{"formula": "LaMgPd", "sg": "P-62m", "xc": "PBE", "formation energy [eV/atom]": -0.66}
{"formula": "ScPdBe", "sg": "P63/mmc, No. 194", "case": "spin-unpolarized", "xc": "r²SCAN", "formation energy [eV/atom]": -0.53}
{"formula": "PrSbTe", "sg": "Pnma, No. 62", "xc": "PBE", "formation energy [eV/atom]": -1.16}
{"formula": "CaTi6O13", "sg": "P-1, No. 2", "xc": "r²SCAN", "formation energy [eV/atom]": -3.26}
{"formula": "RbLi5Se3", "sg": "P-3m1, No. 164", "xc": "r²SCAN", "formation energy [eV/atom]": -1.32}
{"formula": "NiMn2Cl6", "sg": "Pnnm, No. 58", "xc": "r2SCAN+U", "formation energy [eV/atom]": -1.40}
{"formula": "NaVF3", "sg": "Pnma, No. 62", "xc": "r2SCAN+rVV10", "formation energy [eV/atom]": -3.05}
{"formula": "LiScZrO4", "sg": "Pmc21, No. 26", "xc": "r²SCAN", "formation energy [eV/atom]": -3.42}
{"formula": "CsHSO4", "sg": "P1", "xc": "PBEsol", "formation energy [eV/atom]": -1.66, "experiment": "CsHSO4 (P21/c): formation enthalpy -1158.1 kJ/mol (298 K)"}
{"formula": "CsKV2Cl6", "sg": "P-6m2, No. 187", "xc": "r2SCAN+rVV10", "formation energy [eV/atom]": -2.04}
{"formula": "uranous oxide (UO2)", "sg": "Immm, No. 71", "xc": "r²SCAN", "formation energy [eV/atom]": -3.67, "experiment": "UO2 (Fm-3m): formation enthalpy -1085 kJ/mol, or -3.748 eV/atom (298 K)"}
{"formula": "SrTiF6", "sg": "Fm-3m", "xc": "r²SCAN", "formation energy [eV/atom]": -3.91}
{"formula": "Na4Zr2Si3O12", "sg": "R-3c, No. 167", "xc": "r²SCAN", "formation energy [eV/atom]": -2.98, "experiment": "formation enthalpy -1519.3 kcal/mol (298 K)"}
{"formula": "K2SiTe3", "sg": "C2/m", "xc": "r²SCAN", "formation energy [eV/atom]": -0.79}
{"formula": "Eu2Bi2Te2S3", "sg": "P-3m1", "xc": "r2SCAN+D3", "formation energy [eV/atom]": -1.28}
{"formula": "Tl4HgTe3", "sg": "I4/mcm, No. 140", "xc": "r²SCAN", "formation energy [eV/atom]": -0.27}
{"formula": "CsK2As7", "sg": "P21, No. 4", "xc": "r²SCAN", "formation energy [eV/atom]": -0.44}
{"formula": "Au3Se2Br", "sg": "Cmcm, No. 63", "xc": "r2SCAN+rVV10", "formation energy [eV/atom]": -0.08}
{"formula": "Li3Co5O8", "sg": "R-3m, No. 166", "xc": "r2SCAN+U", "formation energy [eV/atom]": -1.55}
{"formula": "Na2LuBiO4", "sg": "I-4m2, No. 119", "xc": "HSE06", "formation energy [eV/atom]": -2.04}
{"formula": "PaMnSi2", "sg": "C2/m, No. 12", "xc": "r²SCAN", "formation energy [eV/atom]": -0.48}
{"formula": "CeRh3", "sg": "Pm-3m, No. 221", "xc": "r²SCAN", "formation energy [eV/atom]": -0.66}
{"formula": "LaLuSe2", "sg": "Fd-3m, No. 227", "xc": "r²SCAN", "formation energy [eV/atom]": -2.02}
{"formula": "KBaMg3As3", "sg": "Pmmn", "xc": "r2SCAN+rVV10", "formation energy [eV/atom]": -0.99}